## Cu3Au-type Ni3Sn, (001) plane strained biaxially by +3%
HSE06 results
atomic volume: 12.8 Å^3/atom
measured: unstrained Ni3Sn (Pm-3m): volume = 13.03 Å³/atom (diffraction)

## hexagonal W2AlC (P6_3/mmc, #194), (10-10) plane strained biaxially by -0.75%
PBEsol results
atomic volume: 12.9 Å^3/atom

## LiRhS2 (R-3m)
PET-MAD-S 1.6 (machine-learned potential) results
atomic volume: 15.9 Å^3/atom

## tetragonal LiSr2AgO4 (P4/mmm, #123), -3% strain applied along the [001] axis
MACE-MPA-0+D3(BJ) (machine-learned potential) results
atomic volume: 13.7 Å^3/atom

## rhombohedral SrMgAgZn (R3m, #160)
WC results
atomic volume: 24.9 Å^3/atom

## orthorhombic Y2ZrScP2 (Immm, #71), (001) plane strained biaxially by -0.8%
HSE06 results
atomic volume: 20.6 Å^3/atom

## monoclinic SnPbGe4S2Te4 (Cm, #8), (001) plane strained biaxially by +1.5%
PET-OMAD-S (machine-learned potential) results
atomic volume: 26.1 Å^3/atom

## orthorhombic PdNi2AgSn2 (Cmmm, #65)
r2SCAN results
atomic volume: 17.8 Å^3/atom

## YRhC2 (Amm2), -1% uniaxial strain along [010]
HSE06 results
atomic volume: 13.2 Å^3/atom

## Au2CdZn (P4/mmm)
LDA results
atomic volume: 16.3 Å^3/atom

## monoclinic InSnBi (Cm, #8)
PBEsol results
atomic volume: 27.5 Å^3/atom

## tetragonal ordered Zr0.5Ti0.5AgCuIn (P-4m2, #115)
LDA results
atomic volume: 16.3 Å^3/atom

## tetragonal PtPd2 (I4/mmm, #139)
LDA results
atomic volume: 14.3 Å^3/atom

## orthorhombic ordered Sn0.25Si0.75 (Pmmn, #59), (010) plane strained biaxially by -0.75%
B1WC results
atomic volume: 22.7 Å^3/atom

## trigonal LiSrZnF6 (P312, #149), (0001) plane strained biaxially by -0.75%
PBEsol results
atomic volume: 13.2 Å^3/atom

## trigonal Ge2Si (P3m1, #156), (0001) plane strained biaxially by -1.5%
LDA results
atomic volume: 20.9 Å^3/atom

## monoclinic Ga6Sb3Se2S (C2/m, #12)
HISS results
atomic volume: 21.3 Å^3/atom

## trigonal CsK2ScP2O8 (P-3m1, #164)
r²SCAN+rVV10 results
atomic volume: 14.5 Å^3/atom
measured: volume = 14.72 Å³/atom (293 K, diffraction)

## monoclinic MgPb2I6 (C2/m, #12), -3% strain applied along the [010] axis
HSE06+D3(BJ) results
atomic volume: 37.5 Å^3/atom

## FeSi-type OsSi
PBEsol results
atomic volume: 13.3 Å^3/atom
measured: volume = 13.22 Å³/atom (diffraction)

## tetragonal AlB4N5 (I-4m2, #119), 7.5 GPa
r2SCAN results
atomic volume: 6.6 Å^3/atom

## monoclinic B2Al2NAsP2 (C2, #5)
HSE06 results
atomic volume: 13.6 Å^3/atom

## Cd5Sn3Se8 (R-3m), -3% biaxial strain in the (0001) plane
LDA results
atomic volume: 22.8 Å^3/atom

## monoclinic MgAgSe2O6 (C2/m, #12)
rMS-RPBEl results
atomic volume: 15.9 Å^3/atom

## rhombohedral SnGe6C (R3m, #160)
HSE06 results
atomic volume: 21.1 Å^3/atom

## monoclinic Zr3S3SeTe2 (Cm, #8)
r²SCAN+D3(BJ) results
atomic volume: 26.4 Å^3/atom

## cubic HfIr3 (Pm-3m, #221)
r2SCAN results
atomic volume: 15.3 Å^3/atom
measured: volume = 15.13 Å³/atom (diffraction)

## trigonal CrCdGaF6 (P312, #149)
PBEsol results
atomic volume: 15.3 Å^3/atom

## orthorhombic ordered Ba3Sr0.5Ca1.5Mg (Imm2, #44)
PET-OMAD-S (machine-learned potential) results
atomic volume: 44.3 Å^3/atom

## trigonal Si2MoVN4 (P3m1, #156)
TM results
atomic volume: 10.2 Å^3/atom

## tetragonal BaLu2As2 (I4/mmm, #139)
r²SCAN+SOC results
atomic volume: 29.1 Å^3/atom

## monoclinic ordered Ba2PCl0.5Br0.5 (P2/m, #10)
r2SCAN results
atomic volume: 36.7 Å^3/atom